melilite-type Ca2CoSi2O7
functional: r²SCAN
maximum local magnetic moment: 2.44 Bohr magnetons
magnetic polarization J: 0.00 T
E(lowest non-FM order) − E(FM): -6 meV per magnetic atom
experiment: ordered moment 3.1 μB (melilite (averaged tetragonal structure), single crystal, for Co, 2 K, single-crystal neutron diffraction)

Rb8Li8Mg7RuO16 (Cm, no. 8)
functional: HSEsol
maximum local magnetic moment: 2.11 Bohr magnetons
magnetic polarization J: 0.00 T
E(lowest non-FM order) − E(FM): -2 meV per magnetic atom

KV3O7 (C2/m, no. 12)
functional: r2SCAN+U
remark: the magnetic order is undecided
maximum local magnetic moment: 0.71 Bohr magnetons
magnetic polarization J: 0.16 T
E(lowest non-FM order) − E(FM): 0.0 meV per magnetic atom

Ca23Ge4SbO32 (Amm2, no. 38)
functional: HSE
remark: the magnetic order is undecided
maximum local magnetic moment: 0.14 Bohr magnetons
magnetic polarization J: 0.01 T

EuZn2Sb2 (P-3m1)
functional: r2SCAN+rVV10
remark: the magnetic order is undecided
maximum local magnetic moment: 6.88 Bohr magnetons
magnetic polarization J: 0.63 T
Fermi-level spin polarization magnitude: 80 %
E(lowest non-FM order) − E(FM): 1 meV per magnetic atom
experiment: saturation moment per atom 1.44 μB (trigonal CaAl2Si2-type, single crystal, in a saturating field, 2 K, SQUID magnetometry)

Nb2Zn17 (R-3m, no. 166)
functional: r²SCAN
maximum local magnetic moment: 0.56 Bohr magnetons
magnetic polarization J: 0.00 T
Fermi-level spin polarization magnitude: 0.00 %
E(lowest non-FM order) − E(FM): -5.6 meV per magnetic atom

Mg15MnSi8O32 (R-3m, no. 166)
functional: r2SCAN0
remark: the magnetic order is undecided
maximum local magnetic moment: 4.22 Bohr magnetons
magnetic polarization J: 0.11 T

Mg8FeAl15O32 (R-3m, no. 166)
functional: r²SCAN
remark: the magnetic order is undecided
maximum local magnetic moment: 3.95 Bohr magnetons
magnetic polarization J: 0.11 T
E(lowest non-FM order) − E(FM): 0.0 meV per magnetic atom

Ba17Ca9CrO27 (Cm, no. 8)
functional: PBE0
remark: the magnetic order is undecided
maximum local magnetic moment: 3.18 Bohr magnetons
magnetic polarization J: 0.05 T

Mn3Pd5 (Cmmm, no. 65)
functional: r²SCAN
maximum local magnetic moment: 4.16 Bohr magnetons
magnetic polarization J: 0.42 T
Fermi-level spin polarization magnitude: 4 %
E(lowest non-FM order) − E(FM): -82 meV per magnetic atom
experiment: ordered moment 4.2 μB (orthorhombic, powder, for Mn, one of two inequivalent Mn sites, neutron diffraction)

NbV3O8 (Cm, no. 8)
functional: HSE
maximum local magnetic moment: 1.44 Bohr magnetons
magnetic polarization J: 0.00 T
E(lowest non-FM order) − E(FM): -8 meV per magnetic atom

Ba8Sr23IrO32 (Pmmm, no. 47)
functional: PBE0
remark: the magnetic order is undecided
maximum local magnetic moment: 1.48 Bohr magnetons
magnetic polarization J: 0.03 T

Cu8In7VSe8S8 (C2, no. 5)
functional: r2SCANh
maximum local magnetic moment: 1.78 Bohr magnetons
magnetic polarization J: 0.03 T

Nb2Cr2C3 (C2/m, no. 12)
functional: r2SCAN+rVV10
maximum local magnetic moment: 1.17 Bohr magnetons
magnetic polarization J: 0.00 T
Fermi-level spin polarization magnitude: 0.00 %
E(lowest non-FM order) − E(FM): -45 meV per magnetic atom

GdGaO3 (Pnma)
functional: r2SCAN+rVV10
maximum local magnetic moment: 6.86 Bohr magnetons
magnetic polarization J: 0.00 T
E(lowest non-FM order) − E(FM): -2 meV per magnetic atom

BiCd24Be7Se32 (P-43m, no. 215)
functional: r2SCAN+rVV10
remark: the magnetic order is undecided
maximum local magnetic moment: 0.08 Bohr magnetons
magnetic polarization J: 0.00 T
Fermi-level spin polarization magnitude: 62 %